First-principles data

According to PBE+D3(BJ), a free-standing 2D crystal of monoclinic MoSSe [Pm, monoclinic] (1 layer) (remark: doubtful) has a CBM depth below vacuum of 4.35 eV. At the RPBE level, the (100) surface plane of orthorhombic FeCoNi [Imm2, orthorhombic] (3.7 Å film) shows a DOS within ~0.2 eV of E<sub>F</sub> of 1.313 states/eV per atom, a spin polarization near E<sub>F</sub> of -72.17 % and a largest local spin magnetic moment μ<sub>spin</sub> of 3.036 μB. At the HSE06@PBE level, calcite-type aluminum orthoborate [R-3c, rhombohedral] shows a calculated largest eigenvalue gap in the neighborhood of the Fermi level of 8.014 eV and a calculated E<sub>LUMO</sub> − E<sub>HOMO</sub> of 8.014 eV. According to PBE+D3, substitutional mercury on the gallium site (next to 1 Ga and 3 Se) in trigonal In<sub>2</sub>Ga<sub>2</sub>SSe<sub>3</sub> [P3m1, trigonal] (1 in 8) (remark: doubtful) has a net magnetic moment of the simulation cell (spin only) of 0.383 μB and a largest local spin magnetic moment μ<sub>spin</sub> of 0.024 μB. According to PBEsol, the (11-20) surface plane of rhombohedral In<sub>2</sub>NP [R3m, rhombohedral] (3.8 Å film) has a CBM depth below vacuum of 3.96 eV. At the rev-vdW-DF2 level, a free-standing 2D crystal of orthorhombic zirconium pentatelluride [Cmcm, orthorhombic] (1 layer) shows a ΔH<sub>f</sub> of -0.41 eV atom⁻¹. At the RPBE level, substitutional gallium on the zinc site (site 1 of 3) in trigonal Mg<sub>3</sub>Zn<sub>3</sub>S<sub>5</sub>Se [P3m1, trigonal] (1 in 12) (remark: doubtful: it includes the strain energy of another functional's geometry) shows a substitution energy E<sub>sub</sub> of 1.20 eV. Measurements on bulk Cs2O (R-3m) find a smallest direct gap of 2.2 eV (powder, 4.2 K, optical absorption). At the HSE06@PBE level, the (11-20) surface of Cs2O [R-3m] (8.5 Å film) shows a calculated minimum direct band gap of 1.920 eV.